Calculated properties

ferric niobate (C2/m, No. 12), F atom occupying an O lattice site (site 2 of 4), 1 in every 24 substituted; DFT-HSE06 (remark: not the ground state); calculated widest band gap in the vicinity of the Fermi level: 1.514 eV; calculated E_LUMO − E_HOMO: 1.108 eV; net spin magnetization integrated over the cell: 29 μ_B; highest spin moment of any atom: 4.143 μ_B [measured: undoped FeNbO4 (phase not stated): band gap = 2.05 eV (indirect, photoelectrolysis quantum efficiency)]
SrAl4O7 (C2/c), As substituting for O (site 1 of 4), 1 in 28; rev-vdW-DF2; calculated widest band gap in the vicinity of the Fermi level: 1.046 eV; calculated E_LUMO − E_HOMO: 0.480 eV [measured: SrAl4O7 (C2/c): optical gap = 5.11 eV (powder, doped with 15% Dy3+, combustion synthesis, UV absorption)]
MgAuCuO₄ (Imma, No. 74), Ca atom occupying a Mg lattice site, 1 in every 4 substituted; HSE12 (remark: doubtful); calculated widest band gap in the vicinity of the Fermi level: 2.036 eV
MnZn₂O₃ (Cc, No. 9), neutral Mn monovacancy, 36-atom host supercell; r2SCANh; calculated widest band gap in the vicinity of the Fermi level: 1.315 eV; calculated E_LUMO − E_HOMO: 1.315 eV; net spin magnetization integrated over the cell: 3 μ_B; highest spin moment of any atom: 4.178 μ_B
wolframite-type gallium orthotantalate, Na atom occupying a Ta lattice site, 1 in every 8 substituted; HISS; calculated widest band gap in the vicinity of the Fermi level: 2.212 eV; calculated E_LUMO − E_HOMO: 0.033 eV; net spin magnetization integrated over the cell: 4 μ_B; highest spin moment of any atom: 0.824 μ_B [measured: undoped GaTaO4 (P2/c): band gap = 4.61 eV (powder, diffuse reflectance)]
monoclinic disilver carbonate, Pt atom occupying an Ag lattice site, 1 in every 12 substituted; DFT-HSE06 (remark: doubtful); calculated widest band gap in the vicinity of the Fermi level: 1.175 eV [measured: undoped Ag2CO3 (monoclinic, P21/m): band gap = 2.5 eV]
CaAsSe₃ (P1, No. 1), S atom occupying an As lattice site (site 1 of 2), 1 in every 6 substituted; DFT-PBEsol (remark: doubtful: the moment doesn't fit the electron count, so bands are partly filled on this k-mesh); calculated widest band gap in the vicinity of the Fermi level: 0.393 eV; calculated E_LUMO − E_HOMO: 0.000 eV
H₂MnP₂O₇ (C2/c, No. 15), Au atom occupying a Mn lattice site, 1 in every 4 substituted; HISS; calculated widest band gap in the vicinity of the Fermi level: 4.754 eV; calculated E_LUMO − E_HOMO: 0.291 eV; net spin magnetization integrated over the cell: 14 μ_B; highest spin moment of any atom: 4.450 μ_B
Ag₂CdSiS₃Se (Cm, No. 8); r2SCAN+rVV10; calculated widest band gap in the vicinity of the Fermi level: 1.182 eV; calculated E_LUMO − E_HOMO: 1.182 eV
ordered Hg₀.₈Zn₀.₂Se (I4̄m2, No. 119), Ag atom occupying a Zn lattice site, 1 in every 5 substituted; HISS; calculated widest band gap in the vicinity of the Fermi level: 0.539 eV; calculated E_LUMO − E_HOMO: 0.000 eV
tetradymite-type Bi₂Te₂Se (R3̄m, No. 166), Ir atom occupying a Bi lattice site, 1 in every 14 substituted; DFT-HSE06; calculated widest band gap in the vicinity of the Fermi level: 0.769 eV; calculated E_LUMO − E_HOMO: 0.769 eV [measured: Bi2Te2Se (R-3m): band gap = 0.3 eV (n-type)]
ordered GaP₀.₆₂₅Sb₀.₃₇₅ (R3, No. 146), neutral P monovacancy (site 1 of 3), 32-atom host supercell; DFT-HSE06; calculated widest band gap in the vicinity of the Fermi level: 0.281 eV; calculated E_LUMO − E_HOMO: 0.000 eV
Hf₃ZrS₅Se₃ (P3m1, No. 156), neutral antisite S on the Se sublattice (site 3 of 3), 36-atom host supercell; DFT-PBEsol; calculated widest band gap in the vicinity of the Fermi level: 0.236 eV; calculated E_LUMO − E_HOMO: 0.236 eV
CdSnSiO5 (C2/c), neutral Si-on-Sn antisite, 48-atom cell; DFT-HSE06; calculated widest band gap in the vicinity of the Fermi level: 3.912 eV; calculated E_LUMO − E_HOMO: 3.912 eV
LaScB2O6 (R-3); WC; calculated widest band gap in the vicinity of the Fermi level: 4.716 eV; calculated E_LUMO − E_HOMO: 4.716 eV
Cu₂ZnI₄ (P4̄2m, No. 111), neutral Zn monovacancy, 28-atom host supercell; DFT-HSE06; calculated widest band gap in the vicinity of the Fermi level: 2.802 eV; calculated E_LUMO − E_HOMO: 0.000 eV [measured: Cu2ZnI4 (I-42m): band gap = 3.1 eV (film, optical absorption)]